Computed values

When Sr2TiIrO6 in P4/mmm is calculated with MACE-MPA-0 (machine-learned potential), the elastic stiffness coefficient c44 is 67.25 GPa, the Voigt-Reuss-Hill Poisson ratio ν_VRH is 0.310, the polycrystalline longitudinal sound velocity is 6.315 km/s, the transverse wave speed cT in a polycrystalline solid is 3.313 km/s and the Debye temperature derived from elastic moduli is 475.1 K.
When GaAl4 in I4/mmm is calculated with MACE-MPA-0 (machine-learned potential), the elastic stiffness coefficient c44 is 18.50 GPa.
We ran PET-OMat-S+D3(BJ) (machine-learned potential) on wurtzite InP and found that its elastic stiffness coefficient c44 is 26.48 GPa, its Voigt-Reuss-Hill Poisson ratio ν_VRH is 0.289, its theoretical Vickers hardness (Hv, empirical model) is 4.716 GPa, its polycrystalline longitudinal sound velocity is 4.714 km/s, its transverse wave speed cT in a polycrystalline solid is 2.568 km/s and its Debye temperature derived from elastic moduli is 289.5 K. In experiments on InP (F-43m), the transverse speed of sound is 3.1 km/s and the Debye temperature is 321 K. In experiments on InP (zincblende, F-43m), the Poisson's ratio is 0.369 (300 K, stress and strain within {111} plane; derived from measured elastic constants, ultrasonic wave velocity), the Knoop hardness is 535 kgf/mm² (300 K) and the longitudinal speed of sound is 5.13 km/s (300 K).
We ran MACE-MPA-0 (machine-learned potential) on YInGa2O6 in R3 and found that its elastic stiffness coefficient c44 is 59.26 GPa, its Voigt-Reuss-Hill Poisson ratio ν_VRH is 0.332, its polycrystalline longitudinal sound velocity is 6.302 km/s, its transverse wave speed cT in a polycrystalline solid is 3.159 km/s and its Debye temperature derived from elastic moduli is 461.1 K.
When CrTaC2 in R-3m is calculated with SevenNet-0 (machine-learned potential), the elastic stiffness coefficient c44 is 112.7 GPa, the Voigt-Reuss-Hill Poisson ratio ν_VRH is 0.337, the polycrystalline longitudinal sound velocity is 5.965 km/s, the transverse wave speed cT in a polycrystalline solid is 2.961 km/s and the Debye temperature derived from elastic moduli is 458.7 K.
We ran r2SCAN meta-GGA on In4GaAlSb6 in P3m1 (remark: doubtful) and found that its elastic stiffness coefficient c44 is 19.94 GPa, its Voigt-Reuss-Hill Poisson ratio ν_VRH is 0.340, its theoretical Vickers hardness (Hv, empirical model) is 2.496 GPa, its polycrystalline longitudinal sound velocity is 3.563 km/s, its transverse wave speed cT in a polycrystalline solid is 1.755 km/s and its Debye temperature derived from elastic moduli is 182.6 K.
When fct CoPt is calculated with EAM (force field), the elastic stiffness coefficient c44 is 97.47 GPa, the Voigt-Reuss-Hill Poisson ratio ν_VRH is 0.371, the polycrystalline longitudinal sound velocity is 4.457 km/s, the transverse wave speed cT in a polycrystalline solid is 2.019 km/s and the Debye temperature derived from elastic moduli is 289.1 K.
When CdAl3 in P-6m2 is calculated with DFT-LDA, the elastic stiffness coefficient c44 is 28.23 GPa, the Voigt-Reuss-Hill Poisson ratio ν_VRH is 0.360, the polycrystalline longitudinal sound velocity is 4.875 km/s, the transverse wave speed cT in a polycrystalline solid is 2.282 km/s and the Debye temperature derived from elastic moduli is 296.9 K.
We ran PET-OMat-S (machine-learned potential) on Hf3Ti3N4 in R32 and found that its elastic stiffness coefficient c44 is 116.4 GPa, its Voigt-Reuss-Hill Poisson ratio ν_VRH is 0.268, its polycrystalline longitudinal sound velocity is 6.137 km/s, its transverse wave speed cT in a polycrystalline solid is 3.458 km/s and its Debye temperature derived from elastic moduli is 491.4 K.
We ran PET-OMat-S (machine-learned potential) on TaP in P-62m and found that its elastic stiffness coefficient c44 is 71.86 GPa.
When Fe3Ge in Fm-3m is calculated with GGA-PBE, the elastic stiffness coefficient c44 is 129.7 GPa, the maximum atom-resolved spin moment is 2.537 μB and the Voigt-Reuss-Hill Poisson ratio ν_VRH is 0.350. When Fe3Ge (Pm-3m) is measured, the ordered moment is 2.2 μB (for Fe, by magnetisation measurements).
When Hf3PtS8 in R-3m is calculated with PET-MAD-S 1.6 (machine-learned potential), the elastic stiffness coefficient c44 is 20.09 GPa, the Voigt-Reuss-Hill Poisson ratio ν_VRH is 0.255, the polycrystalline longitudinal sound velocity is 3.675 km/s, the transverse wave speed cT in a polycrystalline solid is 2.108 km/s and the Debye temperature derived from elastic moduli is 247.7 K.
We ran Stillinger-Weber (force field) on Cd2Zn2S3Se in P3m1 and found that its elastic stiffness coefficient c44 is 29.57 GPa, its Voigt-Reuss-Hill Poisson ratio ν_VRH is 0.303, its polycrystalline longitudinal sound velocity is 5.038 km/s, its transverse wave speed cT in a polycrystalline solid is 2.680 km/s and its Debye temperature derived from elastic moduli is 314.8 K.
When SrCdAsF in P4/nmm is calculated with SevenNet-l3i5 (machine-learned potential), the elastic stiffness coefficient c44 is 18.32 GPa.
When MgCo6Sn6 in P6/mmm is calculated with MACE-MPA-0 (machine-learned potential), the elastic stiffness coefficient c44 is 29.20 GPa, the Voigt-Reuss-Hill Poisson ratio ν_VRH is 0.328, the polycrystalline longitudinal sound velocity is 4.593 km/s, the transverse wave speed cT in a polycrystalline solid is 2.326 km/s and the Debye temperature derived from elastic moduli is 306.5 K.
We ran SevenNet-l3i5+D3(BJ) (machine-learned potential) on Ga4Te2SeS in P3m1 and found that its elastic stiffness coefficient c44 is 6.07 GPa and its Voigt-Reuss-Hill Poisson ratio ν_VRH is 0.331.